Computed values

(100) B-type Sc2O3 surface [C2/m, No. 12], 4.3 Å film | PBEsol | ionization potential: 5.82 eV
MnBi2Se2Te2 [R-3m, No. 166], two-dimensional structure, 2 layers | LDA | ionization potential: 5.13 eV
(11-20) Ca2Cl3Br surface [P-6m2, No. 187], 9.4 Å film | PBE+D3(BJ) | ionization potential: 5.94 eV
(11-20) InAlN2 surface [R3m, No. 160], 9.9 Å film | PBE | ionization potential: 5.17 eV
Cu2O [Pn-3m], (111) surface, 10.0 Å film | PBE | ionization potential: 4.83 eV [measured: ionisation energy 5.62 eV (cuprite, simple cubic, (111) face, 300 K, photoemission with 6 eV laser light)]
(110) cubic BAs surface [F-43m, No. 216], 11.9 Å film | RPBE | ionization potential: 5.04 eV
(0001) alpha-quartz GeO2 surface [P3_121, No. 152], 9.4 Å film | HSE06 | ionization potential: 9.41 eV
beta-Ge3N4 [P63/m], (0001) surface, 6.2 Å film | PBE | ionization potential: 6.06 eV
ZrTiO4 [P21/m], (010) surface, 3.8 Å film | r2SCAN | ionization potential: 7.89 eV
(010) orthorhombic LaTaO4 surface, 22.5 Å film | PBE | ionization potential: 6.09 eV
SiO2 [Pna21], (100) surface, 10.3 Å film | HSE06 | ionization potential: 8.07 eV [measured: SiO2 (amorphous): ionisation energy 9.4 eV]
(10-11) CaAl2Si2-type BaCd2As2 surface [P-3m1, No. 164], 13.9 Å film | LDA | ionization potential: 4.42 eV
TlI [Cmcm], sheet, 2 layers | rev-vdW-DF2 | ionization potential: 5.28 eV [measured: TlI (Cmcm): ionisation energy 5.6 eV (p-type)]
(11-20) CsBrF6 surface [R-3, No. 148], 11.9 Å film | PBEsol | ionization potential: 8.26 eV
(11-20) YNaOS surface [P3m1, No. 156], 8.5 Å film | LDA | ionization potential: 5.07 eV
GeSSe [P3m1], sheet, 1 layer | r2SCAN+D3(BJ) (remark: doubtful) | ionization potential: 5.85 eV
(11-20) CsKPtCl3Br3 surface [R3m, No. 160], 15.0 Å film | PBE | ionization potential: 6.64 eV
(010) monoclinic Li2ZrO3 surface, 13.6 Å film | PBEsol | ionization potential: 5.33 eV
(001) BiS2 surface [C2/m, No. 12], 22.0 Å film | LDA | ionization potential: 4.98 eV
(11-20) CuPt-ordered InGaP2 surface [R3m, No. 160], 8.0 Å film | r2SCAN | ionization potential: 5.56 eV
RbInTe2, (101)-oriented film, about 8 Å thick, with K for the outermost Rb | rVV10 | ionization potential: 4.84 eV
Mo3TlTe3 [P63/m], (0001) surface, 9.2 Å film | rSCAN | ionization potential: 4.63 eV
WMoTe4, two-dimensional structure | r2SCAN | ionization potential: 4.92 eV
GeBi2Te4 [R3m, No. 160], two-dimensional structure, 1 layer | vdW-DF2 (remark: doubtful) | ionization potential: 4.83 eV
WSeTe, sheet | HSE06@PBE (remark: doubtful) | ionization potential: 5.45 eV
Janus SnSSe, two-dimensional structure, 2 layers | PBE+D3 (remark: doubtful) | ionization potential: 6.34 eV
Sb4SSe2Te3, sheet | r2SCAN (remark: doubtful) | ionization potential: 5.36 eV
MgSn2GeO4 [Pm, No. 6], two-dimensional structure, 2 layers | PBEsol0 (remark: doubtful) | ionization potential: 5.01 eV
CsRbH2 [R-3m], (11-20) surface, 6.4 Å film | PBEsol | ionization potential: 2.89 eV
(001) Mg2ZnO3 surface [I4/mmm, No. 139], 19.0 Å film | LDA | ionization potential: 4.60 eV
ZnSnSb2, (110)-oriented film, about 9 Å thick | PBE+D3 | ionization potential: 4.48 eV
(110) zinc blende InP surface [F-43m, No. 216], 6.3 Å film | PBE+D3 | ionization potential: 5.22 eV [measured: ionisation energy 5.77 eV (single crystal, (110) face, 1x1 surface)]